DFT results

| compound | space group | case | functional | remark | volume [Å³/atom] | observed |
|---|---|---|---|---|---|---|
| tetragonal Pb$_4$ZnTeSe$_4$ | I4/m | - | r2SCAN meta-GGA | - | 28.6 | - |
| tetragonal BaPdInZn$_2$ | I4mm | - | r²SCAN+SOC | - | 23.5 | - |
| Cs3Au2Br | Immm | at 4 GPa | GGA-PBEsol | - | 34.4 | - |
| trigonal Zn$_4$SSe$_3$ | P3m1 | -1.5% biaxial strain in the (0001) plane | DFT-LDA | - | 20.6 | - |
| CuAu-type copper indium sulfide | - | +1% biaxial strain in the (001) plane | GGA-PBEsol | - | 20.9 | unstrained CuInS2 (I-42d): volume 21.04 Å³/atom (diffraction) |
| B2 NiMn | Pm-3m | +1.6% uniaxial strain along [110] | GGA-PBEsol | - | 11.8 | unstrained NiMn (Pm-3m): volume 13.23 Å³/atom (diffraction) |
| ScGaZnO4 | R3m | +0.75% biaxial strain in the (0001) plane | r2SCAN meta-GGA | - | 11.4 | - |
| orthorhombic RhPtAl$_2$ | Cmmm | - | N12 | - | 13.7 | - |
| cubic Ba$_3$MgO$_4$ | Pm-3m | - | vdW-DF2 | - | 20.9 | - |
| rhombohedral Ir$_4$NiSi$_2$ | R-3m | - | GGA-PBEsol | - | 13.4 | - |
| monoclinic Rh$_2$Cu$_3$ | C2/m | - | GGA-PBEsol | - | 12.4 | - |
| orthorhombic Ag$_3$NbO$_4$ | Imm2 | - | r2SCAN meta-GGA | doubtful: it relaxed to a cell whose proportions differ from the given one's by over 8% | 16.9 | - |
| zincblende cadmium selenide | F-43m | - | Stillinger-Weber (force field) | - | 27.7 | CdSe (P63mc): volume 28.05 Å³/atom (diffraction) |
| monoclinic Mg$_2$CdS$_3$ | Cc | - | r2SCAN meta-GGA | - | 23.5 | - |
| HfTiVInC | Pmmm | - | GGA-PBEsol | - | 15.2 | - |
| monoclinic TaCoRh | C2/m | -0.5% biaxial strain in the (001) plane | BEEF-vdW | - | 14.1 | - |
| trigonal NaSrInF$_6$ | P312 | at 5 GPa | MACE-MPA-0 (machine-learned potential) | - | 15.3 | - |
| tetragonal NbWAl | I4mm | - | r²SCAN+SOC | - | 16.5 | - |
| hexagonal LaNiSn | P6$_3$/mmc | - | HSE06 hybrid DFT | - | 23.6 | - |
| Ga3AlB3N7 | R3m | at 12 GPa | GGA-PBEsol | - | 8.5 | - |
| trigonal Ni$_9$InSb$_2$ | P-3m1 | - | HSE06 hybrid DFT | - | 12.5 | - |
| Ba2BiTaO6 | C2/m | +2% biaxial strain in the (100) plane | r2SCAN meta-GGA | - | 16.2 | - |
| Ni2In-type calcium hydride | - | started as P63/mmc | GGA-PBEsol | - | 10.7 | CaH2 (Pnma): volume 12.25 Å³/atom (150 K, diffraction) |
| Ga3InAsSb2P | Pm | - | GGA-PBEsol | - | 26.1 | - |
| tetragonal Sr$_2$MgZnN | P4/mmm | - | vdW-DF3-opt2 | - | 23.6 | - |
| trigonal InGaP$_2$ | P3m1 | at 1 GPa | GGA-PBEsol | - | 22.4 | - |
| ScNi4Au | F-43m | +3.6% uniaxial strain along [111] | rVV10 | - | 13.5 | - |
| monoclinic Ni$_4$TeS$_3$ | Pm | - | rVV10 | - | 18.0 | - |
| rhombohedral ScAlN$_2$ | R-3m | +2% biaxial strain in the (0001) plane | MACE-MPA-0 (machine-learned potential) | - | 10.4 | - |
| LaYO3 | P3m1 | 3 + 3 superlattice | BEEF-vdW | - | 15.4 | - |
| trigonal W$_2$MoGeC$_4$ | P3m1 | -1% biaxial strain in the (11-20) plane | HSE06 hybrid DFT | - | 12.3 | - |
| tetragonal CaTl$_2$SnSe$_4$ | I-42m | - | DFT-LDA | - | 26.2 | - |